crystal  symmetry  case  experiment  functional  remark  result
B2 MnNi  No. 221  -  a = 2.97 Å (β, cubic, powder, precipitate isolated from aged Fe-Ni-Mn martensite, X-ray diffraction)  GGA-PBEsol  -  density 7.989 g/cm^3; average nearest-neighbor distance ⟨d_NN⟩ 2.485 Å; lattice parameter along the a axis 2.869 Å; Ni-site bond length averaged over the 8 nearest neighbours 2.485 Å
Cs2InF5  No. 123  -  -  GGA-PBEsol  doubtful  direction-averaged hole mass m_h (harmonic mean) 5.174 m_e
ScBN2  No. 156  -  -  GGA-PBEsol  -  frequency of the lowest Γ-point optical mode (negative values denote imaginary frequencies) 162.6 cm-1; direction-averaged optical dielectric constant 7.801; isotropically averaged refractive index n(λ → ∞) 2.793
strontium metatantalate  No. 162  biaxially strained by +2.4% in the (10-10) plane  unstrained SrTa2O6 (Pnma): band gap = 4.4 eV (powder, diffuse-reflection absorption spectroscopy)  r²SCAN  -  calculated band-gap energy 4.8 eV